Calculated properties

| Compound | Symmetry | Case | Theory | Remark | Top optical phonon [cm⁻¹] | observed |
|---|---|---|---|---|---|---|
| MgNi2Ga | P4/mmm | - | HISS | doubtful: it relaxed to a cell whose proportions differ from the given one's by over 8%; without LO-TO splitting | 339 | - |
| Ta2Pb2CGe3 | Pmm2 | - | HSE06 hybrid DFT | without LO-TO splitting | 686 | - |
| Cd2AsCl | I-42d | - | DFT (PBEsol) | without LO-TO splitting | 245 | - |
| beta-V2N | - | - | HSE06 hybrid DFT | without LO-TO splitting | 699 | - |
| Mg2Si | Fm-3m | +3% biaxial strain in the (110) plane, other dimensions held | HSE06 hybrid DFT | without LO-TO splitting | 268 | unstrained Mg2Si (Fm-3m): highest zone-centre phonon = 267 cm⁻¹ (at 300 K) |
| Ti3Pd5 | P4/mmm | biaxially strained by +1.6% in the (110) plane | r2SCAN meta-GGA | without LO-TO splitting | 252 | - |
| KAgTe | P4/nmm | - | PET-OMAD-S (machine-learned potential) | without LO-TO splitting | 134 | - |
| Mg2CoAg | P4/mmm | - | PET-OMAD-S (machine-learned potential) | without LO-TO splitting | 306 | - |